DFT results

We ran rev-vdW-DF2 on FeSe in Fm-3m, #225 (remark: not the ground state) and found that its atomic volume is 16.5 Å³ per atom. Experimentally, FeSe (P4/nmm) has a volume of 19.68 Å³/atom (293 K, diffraction).
When AlAsBSb in R3m, #160 (pressurized to 1 GPa) is calculated with PET-OMat-S (machine-learned potential), the atomic volume is 19.7 Å³ per atom.
We ran GGA-PBE on SiSn in F-43m and found that its atomic volume is 27.9 Å³ per atom.
When MgZnO2 in R3m (-0.75% biaxial strain in the (10-10) plane) is calculated with GGA-PBEsol, the atomic volume is 11.8 Å³ per atom.
When Ga6Mn in Cmcm, #63 is calculated with PET-OMat-S (machine-learned potential), the atomic volume is 16.3 Å³ per atom.
When Co3GeSi4 in R3, #146 is calculated with LDA, the atomic volume is 11.7 Å³ per atom.
We ran CHGNet 0.3.0 (machine-learned potential) on Li2NbO6Ta in R3, #146 and found that its atomic volume is 11.0 Å³ per atom.
We ran GGA-PBE on FeMn2Ni in P4/mmm, #123 (remark: not the ground state) and found that its atomic volume is 10.6 Å³ per atom.
When NiSe in P42/mmc, #131 is calculated with GGA-PBEsol, the atomic volume is 18.2 Å³ per atom. In the lab, NiSe (P63/mmc) shows a volume of 15.55 Å³/atom (diffraction).
When PdPt3Si4 in Pm, #6 (+2.25% biaxial strain parallel to (010)) is calculated with GGA-PBE, the atomic volume is 15.7 Å³ per atom.
We ran GGA-PBE on Mn4Si4Y3 in Immm, #71 and found that its atomic volume is 17.0 Å³ per atom.
When FeIr3Ni3Pt in P-4m2, #115 is calculated with BLYP (remark: doubtful), the atomic volume is 13.7 Å³ per atom.
We ran GGA-PBE on Hf2O8TaTi in P-4m2, #115 and found that its atomic volume is 10.9 Å³ per atom.
We ran PET-OMAD-S (machine-learned potential) on vacancy-ordered double perovskite Cs2SnCl6 in Fm-3m (-2% biaxial strain in the (110) plane) and found that its atomic volume is 30.0 Å³ per atom. In experiments on unstrained Cs2SnCl6 (Fm-3m), the volume is 30.97 Å³/atom (diffraction).
When ordered Ge0.75Si0.25O2 in R-3, #148 (-3% biaxial strain parallel to (10-10)) is calculated with rigid-ion Morse (force field), the atomic volume is 8.5 Å³ per atom.
We ran rigid-ion Morse (force field) on GeO8Si2Sn in P2/m, #10 (-0.75% biaxial strain parallel to (001)) and found that its atomic volume is 9.4 Å³ per atom.